{"compound": "NaYbSe2", "space_group": "R-3m, #166", "method": "HSEsol", "remark": "4f levels left out", "theoretical minimum direct energy gap [eV]": 3.801}
{"compound": "Al2PAs", "space_group": "P213, #198", "method": "PET-OMAD-S (machine-learned potential)", "K0 [GPa]": 74}
{"compound": "TbN", "space_group": "Fm-3m, #225", "system": "+1.6% uniaxial strain along [111]", "method": "PET-OMat-S (machine-learned potential)", "atomic volume [Å³ per atom]": 15.2, "experimental value": "unstrained TbN (Fm-3m): volume = 15.01 Å³/atom (diffraction)"}
{"compound": "GaAl3As3Sb", "space_group": "Cm, #8", "method": "GLLB-SC", "CBM effective mass [m₀]": 0.30}
{"compound": "CsVAs2Te7", "space_group": "C2, #5", "method": "BLYP", "magnetic moment [μ_B/atom]": 0.18}
{"compound": "thiospinel FeNi2S4", "method": "MACE-MPA-0 (machine-learned potential)", "atomic volume [Å³ per atom]": 14.7, "experimental value": "volume = 15.14 Å³/atom (diffraction)"}
{"compound": "SnSiO4", "space_group": "P21/c, #14", "system": "+2.4% biaxial strain in the (001) plane", "method": "HSE06@PBE", "theoretical minimum direct energy gap [eV]": 3.795}
{"compound": "Ta2O5", "space_group": "C2/m, #12", "method": "GGA-PBE", "theoretical energy band gap [eV]": 3.22, "experimental value": "Ta2O5 (phase not stated): band gap = 4.0 eV (approximate)"}
{"compound": "SbNbS4", "space_group": "P-6m2, #187", "system": "+2% biaxial strain in the (0001) plane", "method": "DFT-LDA", "remark": "without LO-TO splitting", "top zone-centre optical mode [1/cm]": 365}
{"compound": "Ag2Pb3", "space_group": "P-3m1, #164", "method": "r²SCAN", "atomic volume [Å³ per atom]": 26.7}
{"compound": "Sc2InAlN4", "space_group": "P4/mmm, #123", "method": "GGA-PBEsol", "remark": "doubtful", "lowest zone-center optical phonon frequency (negative if imaginary) [1/cm]": -59.60, "orientationally averaged electronic relative permittivity εr,∞": 10.43, "directionally averaged long-wavelength refractive index": 3.230}
{"compound": "SnGePb3", "space_group": "Cm, #8", "method": "GGA-PBEsol", "⟨dNN⟩ (Pb site, 4-fold coordination) [Å]": 2.905}
{"compound": "CrCuTe2", "space_group": "P4/mmm, #123", "method": "PET-OMat-S (machine-learned potential)", "ΔEf [eV atom⁻¹]": 0.02}
{"compound": "CdCl2", "space_group": "R-3m", "method": "r2SCAN+D3(BJ)-ATM", "lowest zone-center optical phonon frequency (negative if imaginary) [1/cm]": 133.5, "orientationally averaged electronic relative permittivity εr,∞": 3.239, "directionally averaged long-wavelength refractive index": 1.800, "extraordinary minus ordinary refractive index": -0.154, "experimental value": "refractive index = 1.85 (at 589 nm, middle principal value)"}
{"compound": "CdHgAsCl", "space_group": "P3m1, #156", "system": "at 1 GPa", "method": "DFT-LDA", "density of states N(E) averaged over approximately EF ± 0.2 eV [states/eV per atom]": 0.179}
{"compound": "PdP2", "space_group": "C2/c, #15", "system": "+1.5% biaxial strain in the (001) plane, other dimensions held", "method": "GGA-PBEsol", "lowest zone-center optical phonon frequency (negative if imaginary) [1/cm]": 117.9}